## CaF2-type nickel disilicide, substitutional germanium on the silicon site, 1 of 16 replaced
DFT (PBE) results
substitution energy: 0.45 eV

## TiMoCoAl5 (space group P4/mmm, no. 123), substitutional vanadium on the molybdenum site, 1 of 4 replaced
DFT (PBE) results
substitution energy: 0.19 eV

## TaS2 (space group R-3m), sheet, 3 layers
LDA+SOC results
work function: 5.38 eV
observed: TaS2 (P63/mmc): work function 5.6 eV

## Ga6Te3SeS2, neutral sulfur vacancy in a sheet, periodic cell with 36 atoms
DFT (PBEsol) results
thickness excluding van der Waals radii: 5.103 Å
avg. 1NN radial relaxation around the defect (+ outward, − inward): -0.188 Å
maximum change in position of a host atom: 0.213 Å

## CoNiCu (space group Imm2), (010) surface, 5.3 Å film
DFT (PBEsol) results
surface energy γ: 2.45 J/m^2

## ReAg2Cl6 (space group R-3, no. 148), neutral rhenium vacancy, periodic cell with 36 atoms
HSEsol results
remark: not the ground state
calculated energy separation between the highest filled and lowest empty states: 0.226 eV
total spin magnetic moment of the cell: 5 μ_B
maximum local spin moment: 1.903 μ_B

## Ge2Sb2Se5 (space group P-3m1)
rev-vdW-DF2 results
remark: doubtful: the gap is so narrow that the bands may be crossed or inverted
calculated electronic band gap: 0.05 eV

## AuInSn (space group Amm2, no. 38)
MACE-MPA-0 (machine-learned potential) results
mean atomic volume: 25.5 Å³/atom

## MoWS4 (space group P-6m2), neutral W-on-Mo antisite, 24-atom cell
rev-vdW-DF2 results
calculated widest band gap in the vicinity of the Fermi level: 0.770 eV
calculated energy separation between the highest filled and lowest empty states: 0.770 eV
observed: undoped MoWS4 (alloy, P63/mmc): band gap 1.4 eV (photoluminescence at ambient conditions)

## ScZnAlO4 (space group R3m, no. 160)
DFT (PBEsol) results
elastic constant C33: 301.7 GPa
elastic constant C44: 62.78 GPa

## CoNiGe2Si2 (space group R-3m)
PET-OMat-S (machine-learned potential) results
mean atomic volume: 14.1 Å³/atom

## AlTaO4 (space group P2/c), (001) surface, 7.3 Å film
DFT (PBEsol) results
calculated minimum direct band gap: 2.975 eV

## wurtzite cadmium sulphide
DFT (PBEsol) results
mean atomic volume: 24.8 Å³/atom
observed: volume 25.12 Å³/atom (diffraction)

## ordered Ge0.25Si0.75 (space group P3m1, no. 156), substitutional gallium on the silicon site (next to 1 Ge and 3 Si), 1 of 27 replaced
LAK results
calculated widest band gap in the vicinity of the Fermi level: 0.876 eV
calculated energy separation between the highest filled and lowest empty states: 0.000 eV

## TaB2 (tantalum diboride) (space group Cmmm, no. 65)
revPBE results
calculated electronic band gap: 0.00 eV
observed: TaB2 (phase not stated): band gap 0 eV (metallic, no gap)

## Pd3Ni (space group C2/c), (001) surface, 6.6 Å film
r2SCAN meta-GGA results
work function: 4.99 eV

## Sn2Ge3S2Te3 (space group Cm), (010) surface, 4.1 Å film
HSE06@PBE results
CBM depth below vacuum: 3.56 eV

## LuAuGe (space group P63mc, no. 186), (11-20) surface, t_film = 8.9 Å
DFT (PBE) results
work function: 3.97 eV

## MgZnF4, (100) film, about 13 Å thick ({110} on the underlying tetragonal axes), with Br for the outermost F
DFT (PBE) results
IP: 5.38 eV

## PbSb2O6-type calcium metaantimonate, (11-20) surface, t_film = 7.9 Å
HSE06@PBE results
calculated electronic band gap: 3.43 eV
observed: bulk CaSb2O6 (layered structure, P-31m): band gap 3.6 eV

## rutile chromium dioxide, substitutional gallium on the chromium site, 1 of 8 replaced
r2SCAN meta-GGA results
cell length a: 4.426 Å
lattice constant c: 2.922 Å
⟨d⟩ from the doped site to its 6 NNs: 1.953 Å
relative variation of the volume per atom: 0.462 %

## HfSnO4 (space group I41md, no. 109), (110) surface, t_film = 4.8 Å
HSE06@PBE results
CBM depth below vacuum: 4.96 eV

## Mg6CuSb (space group Amm2, no. 38), neutral copper-on-antimony antisite, supercell size: 32 atoms, reference: pure elements
r2SCAN+SOC results
remark: doubtful: it includes the strain energy of another functional's geometry
formation energy E_f: 1.02 eV

## Sb2SeTe2 (space group Pm, no. 6), atomically thin sheet, number of layers: 1
PBE+D3(BJ) results
calculated electronic band gap: 0.67 eV
observed: bulk Sb2SeTe2 (R-3m): band gap 0.34 eV (296 K, optical transmission)